{"formula": "Hf₄Zr₂C₅N", "sg": "Cm", "xc": "r2SCAN", "average distance d_avg from N to the 6 nearest atoms [Å]": 2.329, "average distance d_avg from C to the 6 nearest atoms [Å]": 2.320}
{"formula": "demicheleite-(Br) (BiSBr)", "sg": "Pnma", "xc": "PBE+D4", "remark": "doubtful: it includes the strain energy of another functional's geometry", "ΔEf [eV atom⁻¹]": -0.76, "measured": "formation enthalpy -168.2 kJ/mol (powder, 298 K, decomposition pressure measurements)"}
{"formula": "Si₈GeCSn₆", "sg": "Amm2", "xc": "SCAN", "density of electronic states g(E) within roughly 0.4 eV on either side of the Fermi level [states/eV per atom]": 0.137}
{"formula": "kesterite-type Cu₂ZnGeSe₄", "case": "Pt substituting for Cu (PtCu) (site 1 of 2), on 1 of 8 sublattice sites", "xc": "LDA", "substitution energy [eV]": 1.16}
{"formula": "In₂AlP₂Sb", "sg": "Imm2", "case": "Si substituting for Sb (SiSb), on 1 of 5 sublattice sites", "xc": "LDA", "calculated energy separation between the highest filled and lowest empty states [eV]": 0.000}
{"formula": "HfTiZr₂Si₄O₁₆", "sg": "C2", "case": "neutral O vacancy defect (VO) (site 3 of 8), pure-element reservoirs, 24-atom supercell", "xc": "PW91", "remark": "doubtful: it includes the strain energy of another functional's geometry", "defect formation enthalpy ΔHf [eV]": 5.50}
{"formula": "WP2", "sg": "Cmc21", "case": "neutral P vacancy (4-fold site), 36-atom cell", "xc": "PBE", "maximum displacement of a host atom from its unrelaxed position [Å]": 0.279}
{"formula": "Ta₂AgCu₃", "sg": "P3m1", "case": "neutral Ta on the Ag site (TaAg), 24 atoms per supercell", "xc": "r2SCAN", "average outward displacement of the defect's nearest neighbors [Å]": -0.009, "maximum displacement of a host atom from its unrelaxed position [Å]": 0.110}
{"formula": "wurtzite ZnSe", "sg": "P6₃mc", "case": "Sb substituting for Se (SbSe), doped at 1 in 18, biaxially strained by +2% in the (0001) plane", "xc": "PBEsol", "remark": "doubtful: it includes the strain energy of another functional's geometry", "substitution energy [eV]": 2.37}
{"formula": "ordered HgSe₀.₂₅S₀.₇₅", "sg": "P4̄3m", "case": "neutral Hg vacancy defect (VHg), 32 atoms per supercell", "xc": "PBE+D3(BJ)", "calculated energy separation between the highest filled and lowest empty states [eV]": 0.000}
{"formula": "PbSiAsSb", "sg": "R3m", "case": "free-standing 2D crystal, number of layers: 1", "xc": "rev-vdW-DF2", "nearest-neighbor distance averaged over all atoms [Å]": 2.532, "vertical height h between the lowest and highest atoms [Å]": 4.948, "lattice parameter a [Å]": 4.122}
{"formula": "NaH (001) surface", "sg": "Fm3̄m", "case": "12.0 Å thin film", "xc": "PBE", "conduction band minimum below the vacuum level [eV]": 0.87}